At the HSE06+BSE level, BiMg₂O₆Sb in R3̄ shows a refractive index n at 589 nm with electron-hole interaction of 2.212.

According to HSE06+BSE, CuPN2 in I-42d (-2.4% uniaxial strain along [001]) has a refractive index n at 589 nm with electron-hole interaction of 2.427.

At the HSE06+BSE level, polar orthorhombic O₂Zr ((010) in-plane biaxial strain of -0.5%) shows a refractive index n at 589 nm with electron-hole interaction of 2.346. In the lab, unstrained O2Zr (phase not stated) shows a refractive index of 2.19 (average index).

According to G0W0+BSE, ordered Mg₀.₅Zn₀.₅O in P4/mmm (superlattice, 3/3 stacking) has a refractive index n at 589 nm with electron-hole interaction of 1.904.

At the HSE06+BSE level, Al₂GaN₃ in Immm shows a refractive index n at 589 nm with electron-hole interaction of 2.440. In the lab, Al2GaN3 (alloy, P63mc) shows a refractive index of 2.176 (film, in the basal plane, prism coupling at 632.8 nm).

At the HSE06+BSE level, β-Y2Si2O7 in C2/m (-2% biaxial strain in the (001) plane) shows a refractive index n at 589 nm with electron-hole interaction of 1.846. In experiments on unstrained Y2Si2O7 (phase not stated), the refractive index is 1.738 (at 589 nm, middle principal value).

According to HSE06+BSE, CaZn3S4 in Amm2 has a refractive index n at 589 nm with electron-hole interaction of 2.589.

At the HSE06+BSE level, MgO₃Zr in R3̄c shows a refractive index n at 589 nm with electron-hole interaction of 2.138.

According to HSE06+BSE, LuHAt2 in P63/mmc has a refractive index n at 589 nm with electron-hole interaction of 2.762.

At the HSE06+BSE level, AgNaS in Cmme shows a refractive index n at 589 nm with electron-hole interaction of 2.457.

According to HSE06+BSE, rhombohedral GaLaO₃ has a refractive index n at 589 nm with electron-hole interaction of 2.181.

According to HSE06+BSE, Ba₂O₉SrZr₃ in P3m1 has a refractive index n at 589 nm with electron-hole interaction of 2.142.

According to HSE06+BSE, AlLiMg₂Te₄ in I4̄2m (under 1.5 GPa pressure) has a refractive index n at 589 nm with electron-hole interaction of 2.683.

At the HSE06+BSE level, GeLi₂PbS₄ in I4̄2m shows a refractive index n at 589 nm with electron-hole interaction of 3.121.

According to HSE06+BSE, AlN in P42/mnm (+1.5% uniaxial strain along [110]) has a refractive index n at 589 nm with electron-hole interaction of 2.181. In the lab, unstrained AlN (wurtzite, P63mc) shows a refractive index of 2.15 (300 K, infrared).

According to G0W0+BSE, HfN₂Zn in P3m1 (under 15 GPa pressure) has a refractive index n at 589 nm with electron-hole interaction of 2.863.